Computed values

monoclinic NbMnBO₅ (space group C2/c) was studied in r2SCAN+U, where its magnetic moment per atom equals 0.0 μ_B/atom.
orthorhombic VCr₂O₆ (space group Pna2₁) was studied in r2SCANh, where its E_form equals -2.4 eV atom⁻¹.
orthorhombic Mn₂LiO₂F₃ (space group Cmcm) was studied in r2SCAN+U, where its E_form equals -2.6 eV atom⁻¹.
orthorhombic Fe₂MnB (space group Pnma) was studied in DFT (PBE), where its crystal density equals 7.75 g/cm^3, its formation energy ΔEcp relative to the most competing phases equals 64 meV/atom, its cohesive energy per atom equals 5.20 eV atom⁻¹ and its DOS(EF) equals 1.06 per eV per atom.
monoclinic Fe₃H₉P₂O₁₄ (space group Cm) was studied in r2SCAN+U+rVV10, where its V/N equals 9 A^3/atom.
tetragonal Ag₂CsTe₂ (space group I4/mmm) was studied in r2SCAN+rVV10, where its magnetic moment per atom equals 0.0 μ_B/atom.
orthorhombic RbBF₄ (space group Pnma) was studied in r2SCAN meta-GGA, where its E_form equals -3.3 eV atom⁻¹. Experiment gives it a formation enthalpy of -3.247 eV/atom.
trigonal CdCl₂ (space group P-3m1) was studied in HSEsol, where its calculated electronic band gap equals 5.1 eV. Experiment gives CdCl2 (R-3m) a band gap of 6.4 eV (single crystal, near-normal-incidence reflectance).
cubic Ni₂AgRbF₆ (space group Fm-3m) was studied in r2SCAN+U, where its E_form equals -2.2 eV atom⁻¹.
cubic ZnTl₂S₄ (space group Fd-3m) was studied in HSE06+D3, where its calculated smallest direct gap equals 1.14 eV and its crystal density equals 6.52 g/cm^3.
Within DFT (PBE), L12 Pb₃Na is found to have an E_form of -0.1 eV atom⁻¹.
Within r2SCAN meta-GGA, La3Gd3AuBi2 (space group P-62m) is found to have a crystal density of 8.65 g/cm^3, a formation energy ΔEcp relative to the most competing phases of -18 meV/atom, a cohesive energy per atom of 4.37 eV atom⁻¹ and a DOS(EF) of 0.76 per eV per atom.
trigonal Bi₂Pt (space group P31m) was studied in DFT (PBE), where its crystal density equals 12.49 g/cm^3, its formation energy ΔEcp relative to the most competing phases equals 20 meV/atom, its cohesive energy per atom equals 3.76 eV atom⁻¹ and its DOS(EF) equals 0.33 per eV per atom. Experiment gives Bi2Pt (pyrite, Pa-3) a density of 13.526 g/cm³ (298 K).
monoclinic Cd₂NaF₅ (space group C2/c) was studied in r2SCAN meta-GGA, where its crystal density equals 5.00 g/cm^3, its formation energy ΔEcp relative to the most competing phases equals 51 meV/atom and its cohesive energy per atom equals 3.51 eV atom⁻¹.
Al4O5F2 (space group Amm2) was studied in DFT (PBE), where its crystal density equals 3.22 g/cm^3 and its cohesive energy per atom equals 5.91 eV atom⁻¹.
orthorhombic Ir₂NiTh₃ (space group Cmcm) (nonmagnetic calculation) was studied in r2SCAN meta-GGA, where its calculated electronic band gap equals 0.0 eV.
Within DFT (PBE), orthorhombic CuLaSeS (space group Pnma) is found to have an E_form of -1.4 eV atom⁻¹.
Within DFT (PBE), La3Rh2Te2 (space group R-3m) is found to have a magnetic moment per atom of 0.0 μ_B/atom.
Within r2SCAN with spin-orbit coupling, triclinic Bi₂Si₂O₇ (space group P-1) is found to have a r2SCAN spin splitting at the valence band maximum of 0.000 meV, a r2SCAN Rashba coefficient αR at the valence band maximum of 0.00 eV Å, a r2SCAN spin splitting at the conduction band minimum of 0.000 meV, a r2SCAN Rashba coefficient αR at the CBM of 0.00 eV Å and a r2SCAN VBM valley splitting of 0.000 meV.
tetragonal IrNa₃H₄ (space group I4/mmm) was studied in HSE06 hybrid DFT, where its calculated electronic band gap equals 1.6 eV.
Within r2SCAN meta-GGA, monoclinic K₄P₂O₇ (space group Cm) is found to have a crystal density of 2.49 g/cm^3 and a cohesive energy per atom of 4.71 eV atom⁻¹. Experimentally, K4P2O7 (phase not stated) has a density of 2.33 g/cm³.
Within DFT (PBE), orthorhombic IrTaSi (space group Pnma) is found to have a crystal density of 14.88 g/cm^3, a cohesive energy per atom of 7.49 eV atom⁻¹ and a DOS(EF) of 0.20 per eV per atom.
La6CoSi3 (space group C2/m) was studied in r2SCAN meta-GGA, where its magnetic moment per atom equals 0.0 μ_B/atom.
Fe7ZnC (space group I-4m2) (transition: Curie) was studied in PBE force theorem, where its paramagnetic Curie temperature θp (force theorem) equals 1526 K, its force-theorem magnon bandwidth equals 642 meV and its magnon stiffness calculated with the force theorem equals 369 meV Å².